Simulation summary

Formula	Symmetry	Case	Theory	Volume per atom [A^3/atom]	expt.
ordered In0.5Al0.25Ga0.25Se	P1, No. 1	-	BEEF-vdW	30.4	-
Ba2In2O5	P21/c	-	r2SCAN	22.8	Ba2In2O5 (Ima2): volume 16.97 Å³/atom (diffraction)
ZnCo2Zr	Fm-3m, No. 225	-	PBEsol	13.1	-
ordered Mg0.5Zn0.5O	I-42d, No. 122	-	r2SCAN+D3(BJ)-ATM	11.7	-
Mn2YO6	P-31m, No. 162	-	r2SCAN	11.2	-
MoHf2	I4/mmm, No. 139	-	LDA	18.5	-
AlB2N3	P6_3mc, No. 186	(0001)-plane biaxial strain: -1.5%	r2SCAN	7.2	-
PtSnS2Te2	P2/m, No. 10	under uniaxial strain of -3.6% in the [100] direction	r2SCAN+rVV10+SOC	25.3	-
Sn2ScLiO6	R3, No. 146	-	PET-OMat-S (machine-learned potential)	11.9	-
SrRa2S3	Immm, No. 71	-	PET-MAD-S 1.6+D3(BJ) (machine-learned potential)	32.4	-
YLaCd4	F-43m, No. 216	-	HSE06	25.4	-
AlZnRbBr6	P312, No. 149	-	HSE06	33.5	-
VZnN2	R-3m, No. 166	-	LDA	8.9	-
NiAs-type magnesium selenide	-	(0001)-plane biaxial strain: +3%	PBEsol	21.2	-
ordered LiMg0.5Zn0.25Cd0.25As	I-42m, No. 121	-	HSE06	19.3	-
ZnAg2SiS2Se2	Fmm2, No. 42	-	MACE-MPA-0 (machine-learned potential)	23.3	-